Zn2HfSnO6 in R3, #146, (0001) biaxial strain, ε = -2% | DFT (PBEsol) | unit-cell edge length a: 5.173 Å | c: 14.48 Å | calculated density: 7.780 g/cc | average nearest-neighbor distance: 1.985 Å | d_min(Sn–first shell): 2.034 Å | distance from tin to the furthest atom in its first coordination sphere: 2.086 Å
PbZrO3 in P4mm, #99, (001) biaxial strain, ε = -1% | rev-vdW-DF2 | hole effective mass (harmonic mean over directions): 0.529 m0
ordered Ge0.25Sn0.75O2 in P-4m2, #115 | PET-OMat-S (machine-learned potential) | bulk modulus B: 143 GPa
15R-SiC, (0001) biaxial strain, ε = +1.5% | Tersoff (force field) | atomic volume: 10.6 A^3/atom; vs expt.: unstrained SiC (P3m1): volume 10.34 Å³/atom (diffraction)
EuCO3 in R3m, #160 | DFT (PBE) | lowest optical-branch frequency at the BZ center (negative for an imaginary mode): 63.25 1/cm
V2PBr in Amm2, #38 | DFT (PBE) | b: 3.740 Å | c: 6.080 Å | calculated density: 4.891 g/cc | average nearest-neighbor distance: 2.499 Å | d_min(P–first shell): 2.406 Å | distance from phosphorus to the furthest atom in its first coordination sphere: 2.429 Å
PbLaFeTiO6 in F-43m, #216 | r2SCAN meta-GGA | net magnetization: 0.50 μB per atom
CrAl2B6 in R-3m | DFT (PBE) | ΔH_f: -0.16 eV/atom
InS in P6_3/mmc, #194, initialized in the wurtzite phase | DFT-LDA | density of states at the Fermi level: 0.533 states/eV per atom | Fermi-surface average of v_F: 5.526 10⁵ m/s
ordered Ga0.75Al0.25P0.25As0.75 in Cm, #8, (010) biaxial strain, ε = +2.4% | GFN1-xTB (tight binding) | atomic volume: 23.8 A^3/atom
ordered Sn0.75Si0.25C in P-43m, #215, (001) biaxial strain, ε = -2.4% | PET-OMat-S (machine-learned potential) | atomic volume: 14.3 A^3/atom
CaI2 in Pnnm, #58 | DFT (PBEsol) | unit-cell edge length a: 7.008 Å | b: 7.483 Å | c: 4.550 Å | calculated density: 4.090 g/cc | average nearest-neighbor distance: 3.088 Å | d_min(I–first shell): 3.088 Å; vs expt.: CaI2 (P-3m1): density 3956 kg/m³ (298 K)
ThAl2 in P6/mmm, +2.4% uniaxial strain along [0001], other dimensions held | DFT (PBEsol) (remark: without LO-TO splitting) | highest optical phonon frequency at Γ: 393 1/cm
α-Cr | r2SCAN meta-GGA | C44: 99.27 GPa | ν_H: 0.300 | aggregate compressional wave velocity V_P: 7.734 km s⁻¹ | transverse elastic wave velocity in the polycrystal: 4.135 km s⁻¹ | Θ_D (elastic): 614.4 K; vs expt.: C44 100.8 GPa (bcc, single crystal, 298 K), Poisson's ratio 0.21 (isotropic), longitudinal speed of sound 6.608 km/s (293 K), transverse speed of sound 4.01 km/s, Debye temperature 630 K (low-temperature value)
Ba2TiVS6 in P-3m1, +2% biaxial strain in the (0001) plane | r2SCAN meta-GGA (remark: doubtful) | DOS near E_F (about ±0.2 eV): 0.226 states/eV per atom | spin polarization near E_F: 46.38 %
Si8CGe7 in Amm2, #38 | GFN1-xTB (tight binding) | atomic volume: 21.2 A^3/atom